Compound  Space group  System  Method  Remark  Result  experiment
Mg2 O1 S1  I-42d  -  r²SCAN  -  theoretical band-gap energy 3.26 eV  -
Ir8 Ni1  I4/mmm  -  GGA-PBEsol  -  average volume per atom 13.7 Å³/atom  -
ZrSi2  Cmcm  -  OFR2  -  electronic DOS in a window of about ±0.2 eV centered on the Fermi energy 0.244 states/eV per atom  -
Cu3 Pt3 Rh2  C222  -  GGA-PBEsol  -  lowest zone-center optical phonon frequency (negative if imaginary) 86.11 cm⁻¹  -
C16H10ZnN4O2  P-1  -  RS-DDH  -  theoretical minimum vertical band gap 4.616 eV  -
nickel germanide (NiGe)  P2_13  uniaxial strain ε = -2% along [111]  r²SCAN  -  strain energy 2.433 meV/atom; axial stress under uniaxial loading (tensile positive) -2.784 GPa  -
Co6 Rh1 Ru1  Pmm2  -  PBEsol+DMFT  -  highest long-lived on-site d-electron moment in the paramagnetic (PM) phase 0.783 μB; highest instantaneous on-site magnetic moment of the d electrons 1.633 μB; effective mass enhancement 2.003  -
Mn3Fe3Co2Ni2  P4mm  -  SevenNet-l3i5 (machine-learned potential)  without LO-TO splitting  highest Γ-point phonon frequency 389 cm⁻¹  -
Mo1 S6 V2  P-1  -  HSE  doubtful: it includes the strain energy of another functional's geometry  ΔEf -0.89 eV per atom  -
rutile iridium oxide  -  -  PET-OMAD-S (machine-learned potential)  -  average volume per atom 10.5 Å³/atom  volume = 10.68 Å³/atom (diffraction)
Ag1 Nb4 Ru5  C2/m  -  r²SCAN  -  compression modulus 228 GPa  -
rock-salt HgO  Fm-3m  at 12 GPa  GGA-PBEsol  -  electronic DOS in a window of about ±0.2 eV centered on the Fermi energy 0.359 states/eV per atom; mean Fermi velocity ⟨vF⟩ 3.427 10⁵ m/s  -
InCuS  R-3m  -  MACE-MPA-0 (machine-learned potential)  -  average volume per atom 25.4 Å³/atom  -
Fe4 Li1 Sb4 U1  Cmmm  -  PET-OMat-S (machine-learned potential)  -  lowest zone-center optical phonon frequency (negative if imaginary) 57.67 cm⁻¹  -
ilmenite-type calcium stannate  -  -4.5% isotropic strain within the (0001) plane  rigid-ion Morse (force field)  -  strain energy 48.64 meV/atom; mean in-plane stress σ∥ (positive = tensile) -13.34 GPa  -
Co1 Hf1 Mn1 Rh1  F-43m  -  PET-OMat-S (machine-learned potential)  -  average volume per atom 14.9 Å³/atom  -